First-principles data

* tetragonal Ga2InP3 (space group I-4m2, #119), +3% biaxial strain in the (001) plane: HSEsol calculated direct band gap 1.612 eV
* monoclinic GaLuAg2Se2Te2 (space group C2, #5): r2SCAN+D3(BJ)-ATM electron effective mass 0.22 mₑ
* BaSrAu4O4 (space group I-4m2): LDA electron effective mass 0.12 mₑ
* tetragonal Sn3AgEu (space group I4mm, #107): PBEsol+U D(E) averaged from about 0.2 eV below to about 0.2 eV above EF 0.304 states/eV per atom, spin polarisation near the Fermi level 8.27 %, highest spin magnetic moment among all atomic sites 6.763 μ_B
* orthorhombic W3Ta2Nb (space group Amm2, #38): r2SCAN D(E) averaged from about 0.2 eV below to about 0.2 eV above EF 0.705 states/eV per atom, unscreened plasma energy averaged over polarisation directions 6.997 eV, directionally averaged resistivity–mean free path product 7.371 10⁻¹⁶ Ω m²
* Au2Ga2S3Se (space group C2): r2SCAN electron effective mass 0.41 mₑ
* rhombohedral ordered MgS0.5Te0.5 (space group R3m, #160): HISS+SOC calculated VBM–CBM gap 2.4 eV
* cubic RuW2Ta (space group F-43m, #216): PET-OMat-S (machine-learned potential) bulk modulus 263 GPa
* rhombohedral AlGaIn3P5 (space group R3m, #160): PET-OMAD-S (machine-learned potential) formation energy -0.3 eV atom⁻¹
* tetragonal Ga4Cu2Fe (space group I4/mmm, #139): HSE06 bulk modulus 116 GPa
* trigonal TaVTiS6 (space group P3m1, #156): r2SCAN+D3(BJ) bulk modulus 47 GPa
* monoclinic AlGaInPTe3 (space group Cm, #8): PBEsol bulk modulus 40 GPa
* rhombohedral CdK4As2 (space group R-3m, #166): optB88-vdW calculated VBM–CBM gap 0.6 eV
* tetragonal ZnRh2Hf (space group P4/mmm, #123): LDA formation energy -0.9 eV atom⁻¹
* trigonal ordered Ga0.25Al0.75N (space group P3m1, #156): DD-r2SCANH calculated direct band gap 5.474 eV [experiment: Ga0.25Al0.75N (alloy, P63mc): band gap 5.2 eV (film, doped, 295 K, photoluminescence)]
* monoclinic CdGe2O5 (space group C2/c, #15): PBEsol (remark: without LO-TO splitting) top zone-centre optical mode 841 cm^-1
* Heusler SnNi2V (space group Fm-3m, #225): HSE06 (remark: without LO-TO splitting) top zone-centre optical mode 224 cm^-1
* monoclinic Pb2K2S3 (space group C2/m, #12): HSE06 (remark: without LO-TO splitting) top zone-centre optical mode 259 cm^-1
* tetragonal ordered W0.5Mo0.5 (space group P42/mmc, #131): LDA D(E) averaged from about 0.2 eV below to about 0.2 eV above EF 0.498 states/eV per atom
* orthorhombic TaTlLiKSe4 (space group I222, #23): PBEsol average volume per atom 27 Å³ per atom
* 2H-NbSe2 (space group P63/mmc): rVV10 average volume per atom 23 Å³ per atom [experiment: volume 21.44 Å³/atom (diffraction)]
* monoclinic Ga2In2PSb3 (space group Cm, #8), at 6 GPa: r2SCAN lowest zone-center optical phonon frequency (negative if imaginary) 30.94 cm^-1
* tetragonal BaCd2P2 (space group I4/mmm, #139): MN15 calculated VBM–CBM gap 1.7 eV [experiment: BaCd2P2 (P-3m1): band gap 1.46 eV (powder, photoluminescence)]
* In3AlP3As (space group Amm2): MS0 average volume per atom 25 Å³ per atom